crystal, symmetry, case, method, volume [Å³/atom], experiment
Mg4MnSe4Te, "I-4, no. 82", -, PET-OMat-S (machine-learned potential), 28.0, -
Hf6CuAuAl4, I4/mmm, -, PBEsol, 18.0, -
NiGeO3, R32, R32 order with 75% unlike pairs, r2SCAN, 9.5, -
zircon-type ZrSiO4, -, -, rigid-ion Morse (force field), 10.9, volume 10.86 Å³/atom (diffraction)